Simulation summary

Q: What does r2SCAN+U give for NiNb2O6 (C2/m)?
A: The largest spin moment within a sphere is 1.69 μB.

Task: estimate the r²SCAN result for intermetallic CaLaAg2 (P4/mmm, #123).
Answer: field gradient Vzz (Ca) 0.37 ×10²¹ V/m², field gradient's asymmetry (Ca) 0.00, quadrupole coupling size (Ca) 0.361 MHz, highest NQR line (Ca) 0.077 MHz, field gradient Vzz (La) 6.90 ×10²¹ V/m² and field gradient's asymmetry (La) 0.00

Q: What does r2SCAN shifted to the HSE06 gap with spin–orbit coupling give for At1 Cd1 Te1 (C2/m, #12)?
A: The refractive index at long wavelengths is 2.79, the electronic permittivity is 7.76, the refractive index at 589 nm is 3.49, the birefringence at long wavelengths is 0.796, the birefringence at 589 nm is 1.897 and the onset of direct absorption at 1 per μm is 1.55 eV.

Experiment gives Ho2O3 (Ia-3) a Young's modulus of 172 GPa (ceramic, 298 K, extrapolated to zero porosity), a Poisson's ratio of 0.29 (polycrystal, sonic resonance), a density of 8.41 g/cm³ and a bulk modulus of 155 GPa (powder, equation of state). Experiment gives Ho2O3 (Mn2O3 type, Ia-3) a shear modulus of 65.64 GPa (polycrystal, 298 K, resonance).
Task: estimate the r²SCAN result for Ho2O3 (P-3m1).
Answer: shear modulus 55.2 GPa, Young's modulus 149 GPa, Poisson ratio 0.35, density 9.51 g/cm³, hydrostatic bulk modulus 156 GPa and universal anisotropy index 5.3

Q: What does r²SCAN give for intermetallic Ca3Au2Ga7 (R-3m, #166) (remark: metallic, and in good metals electrons carry most of the heat)?
A: The bulk over shear modulus is 1.99, the longitudinal sound speed is 4.04 km/s, the transverse sound speed is 2.21 km/s, the mean sound speed is 2.47 km/s, the Debye temperature is 272 K and the minimum lattice thermal conductivity is 0.65 W/(m K).

Q: What does r²SCAN give for potassium indium oxide (K5InO4) (Pmmn, #59)?
A: The electrons per atom (filled shells, O 2p) is 5.2 and the band centre from the valence band top (filled shells, O 2p) is -0.55 eV.

Task: estimate the r2SCAN+rVV10 result for C4H6AgN3O3S (P-1).
Answer: elastic constant (C11) 31.9 GPa, elastic constant (C12) 16.7 GPa, elastic constant (C13) 13.4 GPa, elastic constant (C22) 26.6 GPa, elastic constant (C23) 15.5 GPa and elastic constant (C33) 53.0 GPa

Q: What does r²SCAN give for intermetallic Fe3IrPd12 (P4/mmm, #123)?
A: The sizes of spin moments (with spin-orbit coupling, Fe) is 3.58 μB, the sizes of spin moments (with spin-orbit coupling, Ir) is 0.79 μB, the sizes of spin moments (with spin-orbit coupling, Pd) is 0.35 μB and the net spin moment (with spin-orbit coupling) is 15.17 μB per formula unit.

Task: estimate the r²SCAN result for intermetallic CaY3Ag4 (P4/mmm, #123).
Answer: bulk modulus 63 GPa

Task: estimate the r²SCAN result for F1 Np1 O4 P1 (P21/c, #14).
Answer: formation energy -3.16 eV/atom

Task: estimate the r²SCAN result for intermetallic HoAu4 (I4/m, #87).
Answer: electrons per atom (filled shells, Ho 5d) 2.4, band centre from the Fermi level (filled shells, Ho 5d) -3.37 eV, electrons per atom (filled shells, Au 5d) 9.7 and band centre from the Fermi level (filled shells, Au 5d) -4.65 eV

Q: What does HSE06 give for rubidium gold plutonium selenide (Rb2Au2PuSe4) (C2/m, #12)?
A: The theoretical band gap is 0.51 eV.

Q: What does r²SCAN give for vanadium palladium silicide (V12PdSi3) (Pmmm, #47)?
A: The bulk modulus is 199 GPa.

Q: What does r²SCAN give for Ag3 O4 P1 (Pmn21, #31)?
A: The field gradient Vzz (P) is -0.48 ×10²¹ V/m² and the field gradient's asymmetry (P) is 0.88.

Task: estimate the r²SCAN result for Sr2MgMoN4 (Pmmn).
Answer: field gradient Vzz (Sr) 9.24 ×10²¹ V/m², field gradient's asymmetry (Sr) 0.78, quadrupole coupling size (Sr) 68.1 MHz, highest NQR line (Sr) 10.8 MHz, field gradient Vzz (Mg) -1.03 ×10²¹ V/m² and field gradient's asymmetry (Mg) 0.29

Task: estimate the r²SCAN result for intermetallic CrPt12Cu3 (P4/mmm, #123).
Answer: volume 14.5 Å³/atom

Q: What does r²SCAN give for intermetallic Ba2Ag4Sn5 (Immm, #71)?
A: The interband ε2 (0.5 eV) is 95, the interband ε2 (0.75 eV) is 53, the interband ε2 (1 eV) is 29, the interband ε2 (1.25 eV) is 22, the interband ε2 (1.5 eV) is 19 and the interband ε2 (2 eV) is 17.

Task: estimate the r²SCAN result for titanium vanadium gallium carbide (Ti2VGaC) (P4/mmm, #123).
Answer: mean Bader basin volume (Ti) 10.5 Å³, mean Bader basin volume (V) 11.9 Å³, mean Bader basin volume (Ga) 23.1 Å³ and mean Bader basin volume (C) 12.8 Å³

Task: estimate the r²SCAN result for Co2RuAlC (P4/mmm).
Answer: volume 11.1 Å³/atom

Q: What does r2SCAN+rVV10 give for the Mössbauer signal from 119Sn nuclei in cesium erbium tin iodide (CsErSnI6) (P312, #149)?
A: The isomer shift against CaSnO3 or SnO2 (Sn) is 4.03 mm/s, the quadrupole splitting (Sn) is 0.05 mm/s, the field gradient Vzz (Sn) is -0.63 ×10²¹ V/m² and the field gradient's asymmetry (Sn) is 0.00.

Q: What does r²SCAN give for intermetallic CaMg4Cu (Pmma, #51)?
A: The electrons per atom (filled shells, Cu 3d) is 9.9 and the band centre from the Fermi level (filled shells, Cu 3d) is -3.23 eV.

Task: estimate the r²SCAN result for scandium gold nitride (Sc3AuN) (Pm-3m, #221).
Answer: interband ε2 (0.5 eV) 47, interband ε2 (0.75 eV) 17, interband ε2 (1 eV) 13, interband ε2 (1.25 eV) 12, interband ε2 (1.5 eV) 11 and interband ε2 (2 eV) 14

Task: estimate the r²SCAN result for intermetallic SrPd6Cu6 (Immm, #71).
Answer: electrons per atom (filled shells, Pd 4d) 9.5, band centre from the Fermi level (filled shells, Pd 4d) -2.52 eV, electrons per atom (filled shells, Cu 3d) 9.8 and band centre from the Fermi level (filled shells, Cu 3d) -2.55 eV

Q: What does r²SCAN give for lanthanum iron germanide (La6FeGe2) (P-62m, #189)?
A: The shear modulus is 27.4 GPa, the Young's modulus is 69.0 GPa, the Poisson ratio is 0.26, the density is 6.62 g/cm³, the hydrostatic bulk modulus is 47.8 GPa and the universal anisotropy index is 0.06.

Q: What does r2SCAN+U+rVV10 shifted to the HSE06 gap give for rubidium manganese plutonium bromide (RbMnPuBr6) (P-31c, #163)?
A: The refractive index at long wavelengths is 1.70, the electronic permittivity is 2.89, the refractive index at 589 nm is 1.73, the birefringence at long wavelengths is 0.030, the birefringence at 589 nm is 0.034 and the Abbe number is 42.

Task: estimate the r²SCAN result for (C10H10N2I)(PF6) (C2/m, #12).
Answer: r2SCAN gap without the coupling 3.81 eV

Q: What does r²SCAN give for intermetallic BaAg2Zn3 (C2/m, #12)?
A: The resistivity times mean free path along worst axis is 51.7 ×10⁻¹⁶ Ω m².

Task: estimate the r2SCAN+rVV10 result for CsK2CdI5 (I4/mcm).
Answer: volume 41.8 Å³/atom

Q: What does r²SCAN give for Ti6VZn5 (Cmmm)?
A: The formation energy is -0.20 eV/atom.

Q: What does r²SCAN give for intermetallic Sr6Rh2Pt (P-31m, #162)?
A: The nearest neighbours (Sr–Rh) is 2.96 Å and the nearest neighbours (Sr–Pt) is 3.06 Å.

Task: estimate the r²SCAN result for intermetallic Sr2Rh2Sn (Fdd2, #43).
Answer: resistivity times mean free path along worst axis 47.6 ×10⁻¹⁶ Ω m²

Q: What does r2SCAN+rVV10 give for C20H16Cl2O4 (P-1)?
A: The theoretical band gap is 2.37 eV.